DFT results

[LDA] EuWO4 in I4_1/a (remark: in its own antiferromagnetic order): magnetic moment = 0.00 Bohr magnetons per atom
[r2SCAN-L] GaSb: calculated minimum direct band gap = 0.18 eV; vs experimental value: band gap = 0.75 eV (zincblende, 300 K)
[r2SCAN+D4] α-Nb2C in Pnma: average volume per atom = 14.0 Å³ per atom
[HSE06] m-LaVO4 (remark: without LO-TO splitting): ω_max(Γ) = 920 cm^-1; vs experimental value: highest zone-centre phonon = 881 cm⁻¹ (monazite, infrared)